Computed values

According to SevenNet-0 (machine-learned potential), Ca2Ag2Al (Immm) has a formation energy of -0.33 eV per atom.
According to PBEsol, RbTaSCl4 (#5) (biaxial ε_∥ = +1%, (010) plane) has a lowest optical phonon at the zone centre (negative if imaginary) of 27.62 cm⁻¹, a mean electronic relative permittivity of 3.745 and a long-wavelength refractive index (mean over directions) of 1.935.
According to HSE06, MgHf2Rh (#99) (pressure: 6 GPa) has a lowest optical phonon at the zone centre (negative if imaginary) of 124.9 cm⁻¹.
According to r2SCAN+D3(BJ)+SOC, TiMoSSe3 (#156) has a density of states within about 0.2 eV of the Fermi level of 0.297 states/eV per atom.
According to HSE06, inverse perovskite La3InO has a Poisson's ratio (Hill average) of 0.254, a longitudinal speed of sound in a polycrystal of 4.258 km/s, a transverse speed of sound in a polycrystal of 2.446 km/s and an elastic Debye temperature of 272.4 K.
At the r²SCAN level, LaYSc2Au4Ga4 (#12) shows a density of 9.424 g/cm³, a mean distance to the nearest neighbour of 2.745 Å, a lattice constant a of 16.17 Å, a lattice constant b of 4.445 Å, a lattice constant c of 7.723 Å and a β of the conventional cell of 118.5 °.
According to r2SCAN+D3(BJ), Y2H2TeSe3 (#6) has a volume of 25.5 Å³ per atom.
Experiment gives K3AlP2 (P-1) a volume of 29.67 Å³/atom (diffraction). According to PBE0, K3AlP2 (#72) has a volume of 29.0 Å³ per atom.
According to SOGGA, Hf3Ag2AuZn6 (#71) has a density of states within about 0.4 eV of the Fermi level of 0.410 states/eV per atom and an energy of mixing from HfAgZn2 and HfAuZn2 in the Fm-3m structure of -0.853 meV/atom.
According to B1WC, Ga2S2Te (Cc) (+3% uniaxial strain along [100], other dimensions held) has a calculated smallest direct gap of 2.652 eV.
At the MACE-MPA-0 (machine-learned potential) level, BaCaAg2Sn2 (Imm2) (-1.5% biaxial strain in the (100) plane) (remark: without LO-TO splitting) shows a highest zone-center phonon frequency of 133 cm⁻¹.
At the ωB97X level, calcite-type MgCO3 (uniaxial strain ε = -3% along [1-100]) shows a calculated smallest direct gap of 13.02 eV.